Ag2PdPbO4 [I-4m2], at 4.5 GPa by DFT-PBEsol => V/N 13 Å^3/atom
Mo4ZrHf [F-43m], pressure: 10 GPa by r2SCAN+D3(BJ)-ATM+SOC => density of electronic states g(E) within roughly 0.2 eV on either side of the Fermi level 0.493 states/eV per atom
CuLa2S4 [I4/mmm] by SevenNet-0 (machine-learned potential) (remark: without LO-TO splitting) => highest-frequency Γ mode without LO–TO splitting 413 cm⁻¹
Ga6NbTa [P4/mmm], +3% (001) biaxial strain by DFT-r2SCAN => density of electronic states g(E) within roughly 0.2 eV on either side of the Fermi level 0.154 states/eV per atom, energy difference ΔE with respect to the unstrained lattice 26.27 meV/atom, avg. in-plane stress (+ = tension) 8.679 GPa
AlIn3Cu4O8 [P2/m], pressure: 2 GPa by SCAN => CBM effective mass 0.52 m_e
CoPdNi [P3m1], -1% biaxial strain in the (11-20) plane by EAM (force field) => V/N 12 Å^3/atom
AlGaAsSb [Pmm2], in the GaAlPSb lattice by DFT-PBEsol => softest optical mode frequency at q = 0 (negative if unstable) 53.87 cm⁻¹
V2InNaO6 [C2/c] by DFT-r2SCAN => magnetic moment 0.0 μ_B/atom
Mo2WS6, atomically thin sheet, +3.6% equibiaxial in-plane strain by DFT-HSE06 => theoretical smallest valence-to-conduction band gap at the same k-point 1.306 eV
VPtS2Se2 [P-3m1] by DFT-PBE (remark: doubtful: it includes the strain energy of another functional's geometry) => E_f -0.6 eV/atom
AlMo4S8 [F-43m], pressure: 4.5 GPa by DFT-r2SCAN => cell parameter a 9.645 Å, calculated density 4.939 g cm⁻³, mean distance to the closest neighbouring atom 2.296 Å, minimum first-shell distance around S 2.237 Å, d_max from S to its first coordination shell 2.332 Å, ΔV/V0 -4.011 %; vs expt.: AlMo4S8 (F-43m) at ambient pressure: a = 9.729 Å (300 K, X-ray powder diffraction)
tetragonal spinel V2ZnO4 by DFT-PBE => E_f -2.2 eV/atom
SnHfSi2O8 [I-4m2] by DFT-PBE => orientationally averaged effective hole mass (harmonic average) 2.349 m_e
PtSb4 [Ccce] by DFT (LDA) => density of electronic states g(E) within roughly 0.4 eV on either side of the Fermi level 0.547 states/eV per atom
Ga2NP [P3m1] by DFT-PBEsol => V/N 16 Å^3/atom
ReWTe4 [P21/m] by DFT (LDA) => density of electronic states g(E) within roughly 0.4 eV on either side of the Fermi level 0.435 states/eV per atom
Os2TiMgC4 [P4mm] by rSCAN => density of electronic states g(E) within roughly 0.2 eV on either side of the Fermi level 0.438 states/eV per atom
selenium (Se) [P3121], -3% (0001) biaxial strain by r2SCAN+D3(BJ) (remark: doubtful: it relaxed to a cell whose proportions differ from the given one's by over 8%) => V/N 25 Å^3/atom; vs expt.: unstrained Se (P3121): volume = 27.26 Å³/atom (diffraction)
InGaNSb [R3m] by rev-vdW-DF2 => E_f -0.1 eV/atom
Al4GaInAs6 [C222], +2.4% biaxial strain parallel to (001), zero out-of-plane strain by DFT-r2SCAN => mean distance to the closest neighbouring atom 2.512 Å, minimum first-shell distance around In 2.647 Å, d_max from In to its first coordination shell 2.647 Å
ReSSe [R3m], in the WSSe lattice by r2SCAN+rVV10 => density of electronic states g(E) within roughly 0.2 eV on either side of the Fermi level 0.978 states/eV per atom, average Fermi velocity 2.367 10⁵ m/s
MoTiSSe3 [P3m1], -1% (0001) biaxial strain by PBE+D3(BJ) => V/N 19 Å^3/atom
TiHfGeSi3 [C2], -1.6% (010) biaxial strain by PET-OMat-S (machine-learned potential) => energy difference ΔE with respect to the unstrained lattice 8.997 meV/atom, avg. in-plane stress (+ = tension) -5.940 GPa
HfZr2NbO8 [P-4m2] by MACE-MPA-0 (machine-learned potential) (remark: without LO-TO splitting) => highest-frequency Γ mode without LO–TO splitting 646 cm⁻¹